Calculated properties

When Cu2ZnSiS2Te2 (C2) (under biaxial strain of -0.75% in the (001) plane) is calculated with DFT (LDA), the computed band gap is 0.61 eV.

We ran DFT-PBEsol on Mg3ZnO4 (Imm2) and found that its volume is 11.1 Å³ per atom.

When TiAgInSn (Pmmm) is calculated with vdW-DF-cx, the computed band gap is 0.00 eV.

We ran HSE06+D3(BJ) on HfTiSe2Te2 (Pm) (under biaxial strain of +1.5% in the (100) plane) and found that its computed band gap is 0.00 eV.

When magnesium ditantalate (MgTa2O6) (Imm2) is calculated with HSE06+BSE, the refractive index at 589 nm with excitons is 2.342. In the lab, MgTa2O6 (P42/mnm) shows a refractive index of 2.18 (along c, direct focusing in a polarizing microscope).

We ran PBEsol+D3(BJ)-ATM on CdBe3S3Se (Pmm2) and found that its static permittivity is 8.4.

When cristobalite-type aluminium orthophosphate (I-4) (+2.25% strain along [100], no Poisson relaxation) is calculated with DFT-HSE06, the computed band gap is 7.41 eV. Experimentally, unstrained AlPO4 (phase not stated) has an optical gap of 8.1 eV.

When GaAl3N4 (Amm2) (under biaxial strain of -1.5% in the (001) plane) is calculated with DFT-r2SCAN, the mean lattice thermal conductivity at 300 K is 146.0 W/(m K) and the mean lattice thermal conductivity at 300 K with a single isotope of each element is 153.7 W/(m K).